DFT results

LiP5 (Pna21) was studied in GGA-PBE, where its lattice constant a equals 10.52 Å, its lattice constant b equals 6.701 Å, its lattice constant c equals 6.624 Å, its density equals 2.301 g/cm³, its mean distance to the nearest neighbour equals 2.267 Å and its shortest distance between two atoms equals 2.195 Å. When it is measured, a = 10.439, b = 6.584, c = 6.545 Å (diffraction, on the paper's own axes). Within HSE06 hybrid DFT, a (110)-oriented surface of ordered Sc0.5Al0.5N (P4/mmm) (6.4 Å thick film) is found to have a calculated smallest direct gap of 2.283 eV. Within GGA-PBE, LaLuO2Cl2 (Imma) is found to have a mean electronic relative permittivity of 4.276 and a long-wavelength refractive index (mean over directions) of 2.068. A neutral V_Te center (site 7 of 7) in ScGeBi3Te7 (P3m1) (36-site supercell) was studied in r²SCAN+rVV10 (remark: doubtful: the moment doesn't fit the electron count, so bands are partly filled on this k-mesh), where its net spin moment of the cell equals 1.337 μB and its largest spin moment on one atom equals 0.174 μB. ordered In0.5Ga0.5P0.75Sb0.25 (Pm) was studied in GGA-PBEsol, where its lattice constant a equals 4.074 Å, its lattice constant b equals 8.265 Å, its lattice constant c equals 5.852 Å, its density equals 4.919 g/cm³, its mean distance to the nearest neighbour equals 2.453 Å and its mean distance from Sb to its 4 nearest neighbours equals 2.693 Å. Within r2SCAN meta-GGA, a (010)-oriented surface of CuSn4 (Ccce) (6.0 Å thick film) is found to have a work function of 3.91 eV. Within B3LYP, a neutral V_Se center (site 1 of 3) in ordered W0.5Mo0.5Se1.5Te0.5 (P3m1) (24-site supercell) is found to have a calculated widest gap near the Fermi level of 0.890 eV and a calculated gap between filled and empty levels of 0.890 eV. Within HSE06@PBE, ordered Sn0.25Si0.25Ge0.5O2 (C2) is found to have a calculated band gap of 4.77 eV. Within GGA-PBEsol, a neutral Al vacancy in In3AlP3Sb (R3m) (32-atom cell) (remark: doubtful: the moment doesn't fit the electron count, so bands are partly filled on this k-mesh) is found to have a net spin moment of the cell of 1.226 μB and a largest spin moment on one atom of 0.152 μB. SnSi2Ge3 (Pmn21) was studied in GGA-PBE, where its bulk modulus equals 63 GPa. Si4CGe3 (Amm2) was studied in GGA-PBE, where its density of states within about 0.4 eV of the Fermi level equals 0.118 states/eV per atom. Within r2SCAN meta-GGA, FeNi2 (I4/mmm) (remark: doubtful: it includes the strain energy of another functional's geometry) is found to have a formation energy of -0.06 eV per atom. Within GGA-PBEsol, a (11-20)-oriented surface of ordered Sn0.25Si0.75 (R3m) (hydrogen-terminated film, 6.0 Å thick) is found to have a calculated band gap of 1.37 eV. A (010)-oriented surface of AgCu4Al5 (Cm) (4.1 Å thick film) was studied in GGA-PBEsol (remark: doubtful), where its density of states within about 0.2 eV of the Fermi level equals 0.397 states/eV per atom. Co2Pd (P-3m1) was studied in DFT-LDA, where its lattice constant a equals 2.562 Å and its lattice constant c equals 6.154 Å. A Br_S center in Cd3SeS2 (Imm2) (site fraction 1/10) was studied in GGA-PBEsol (remark: doubtful: it relaxed to a cell whose proportions differ from the given one's by over 8%), where its substitution energy equals 0.73 eV.